Calculated properties

formula  space group  case  method  remark  volume [Å³ per atom]  lab value
MoGeSi  P4/mmm  (001) plane strained biaxially by +0.75%  DFT (PBE)  -  14.6  -
B2 AlPd  -  -  MS2  -  14.2  -
Ga3ZrIr4  Im-3m  -  DFT (PBE)  -  15.3  -
Ga2PBr  R3m  -  DFT-LDA  -  24.8  -
Al2In2N3P  Pmm2  -  MS2  -  14.9  -
BiPt4Li2AsO8  P4mm  -  DFT (PBE)  -  13.2  -
MnRhAs  P-62m  -  DFT (PBEsol)  -  14.1  volume = 15.02 Å³/atom (diffraction)
NiAs-type chromium(II) selenide  P63/mmc  -  PET-OMat-S (machine-learned potential)  not the ground state  19.6  volume = 17.69 Å³/atom (diffraction)
ordered NiGe0.5Si0.5  Pmn21  uniaxially strained by -1.2% along [001]  DFT (PBE)  -  12.9  -
Cr2Nb2CN  P4mm  uniaxially strained by -4.5% along [100]  PET-OMat-S (machine-learned potential)  -  11.4  -
K8GaNbO8  C2/m  -  SevenNet-l3i5 (machine-learned potential)  -  20.6  -
Zn2MgO3  R3  (0001) plane strained biaxially by +2.4%  DFT (PBEsol)  -  12.1  -
Ge2SbInTe5  P3m1  P3m1 order with 10% unlike pairs  r²SCAN+rVV10  -  29.2  -
bismuth ferrite  R3m  -  DFT (PBEsol)  -  11.7  BiFeO3 (R3c): volume = 12.48 Å³/atom (diffraction)
MgGeSb2  Pna21  -  DFT (PBE)  -  32.4  -
rock salt scandium arsenide  -  -  DFT (PBE)  -  20.7  volume = 20.39 Å³/atom (diffraction)
FeAs2S4  Pnma  at 3 GPa  DFT (PBEsol)  doubtful  16.4  -
Ba2S3  I41md  uniaxially strained by +4.5% along [001]  SevenNet-0+D3(BJ) (machine-learned potential)  -  28.9  -
Hf2CaBaO6  Fm-3m  -  PET-OMat-S (machine-learned potential)  -  14.3  -
nickel oxide  P42/mmc  uniaxially strained by +2% along [100]  SevenNet-l3i5 (machine-learned potential)  -  11.7  unstrained NiO (Fm-3m): volume = 9.08 Å³/atom (diffraction)
AlGaSc2O6  P-6m2  -  SevenNet-l3i5 (machine-learned potential)  -  11.0  -
Co4PtSi10  C2/m  -  DFT (PBE)  -  13.4  -
CdPb5Te6  C2/m  uniaxially strained by +1.5% along [010]  PET-MAD-S 1.6 (machine-learned potential)  -  34.1  -
body-centered cubic silver  -  -  SCC-DFTB (tight binding)  -  19.3  Ag (Fm-3m): volume = 17.06 Å³/atom (diffraction)